Within AM05, A15 Fe is found to have a calculated band-gap energy of 0.0 eV. Experiment gives Fe (Im-3m) a band gap of 0 eV (a metal, no gap).